DFT results

DFT (PBEsol) run on RhCaP (P63/mmc, no. 194) (remark: without LO-TO splitting) finished: highest-frequency Γ mode without LO–TO splitting = 369 cm⁻¹
r2SCAN meta-GGA run on Pd3S2 (R32, no. 155) (remark: without LO-TO splitting) finished: highest-frequency Γ mode without LO–TO splitting = 282 cm⁻¹
PET-OMat-S (machine-learned potential) run on FeLu3Sb (Pm-3m, no. 221) (remark: without LO-TO splitting) finished: highest-frequency Γ mode without LO–TO splitting = 172 cm⁻¹
r2SCAN meta-GGA run on ordered Sn0.2Ge0.8Se0.8Te0.2 (R3m, no. 160), -1.5% equibiaxial strain in (0001) (remark: without LO-TO splitting) finished: highest-frequency Γ mode without LO–TO splitting = 214 cm⁻¹
r2SCAN meta-GGA run on Al3YSi2O10 (Pnn2, no. 34) (remark: without LO-TO splitting) finished: highest-frequency Γ mode without LO–TO splitting = 1037 cm⁻¹
SevenNet-l3i5 (machine-learned potential) run on ordered Hf0.5Zr0.5SnAs (P4mm, no. 99) (remark: without LO-TO splitting) finished: highest-frequency Γ mode without LO–TO splitting = 197 cm⁻¹
PET-OMat-S (machine-learned potential) run on In3Ga2B2P7 (R3m) (remark: without LO-TO splitting) finished: highest-frequency Γ mode without LO–TO splitting = 707 cm⁻¹
SevenNet-l3i5 (machine-learned potential) run on La2ZnO2 (I4/mmm) (remark: without LO-TO splitting) finished: highest-frequency Γ mode without LO–TO splitting = 418 cm⁻¹
r2SCAN+D3(BJ) run on BS (Fmm2, no. 42) (remark: without LO-TO splitting) finished: highest-frequency Γ mode without LO–TO splitting = 1014 cm⁻¹; vs measured: BS (rhombohedral layered r-BS, R-3m): highest zone-centre phonon = 1041 cm⁻¹ (powder, Raman scattering)
DFT (PBEsol) run on CoFeTa4 (I422, no. 97) (remark: without LO-TO splitting) finished: highest-frequency Γ mode without LO–TO splitting = 314 cm⁻¹
r2SCAN meta-GGA run on MgGa2SiO6 (I4/m) (remark: without LO-TO splitting) finished: highest-frequency Γ mode without LO–TO splitting = 1237 cm⁻¹
DFT (PBEsol) run on NiCoLaP2 (I-4m2, no. 119) (remark: without LO-TO splitting) finished: highest-frequency Γ mode without LO–TO splitting = 352 cm⁻¹
PET-OMAD-S (machine-learned potential) run on In6CdZn2W3 (Fmmm, no. 69) (remark: without LO-TO splitting) finished: highest-frequency Γ mode without LO–TO splitting = 217 cm⁻¹
PET-MAD-S 1.6 (machine-learned potential) run on W4Nb3Mo (Cm), +0.75% biaxial strain in the (001) plane (remark: without LO-TO splitting) finished: highest-frequency Γ mode without LO–TO splitting = 226 cm⁻¹
DFT-LDA run on B3AlSb3As (Amm2, no. 38), under 1.5 GPa pressure (remark: without LO-TO splitting) finished: highest-frequency Γ mode without LO–TO splitting = 616 cm⁻¹
r2SCAN meta-GGA run on MgS2 (Pa-3) (remark: without LO-TO splitting) finished: highest-frequency Γ mode without LO–TO splitting = 501 cm⁻¹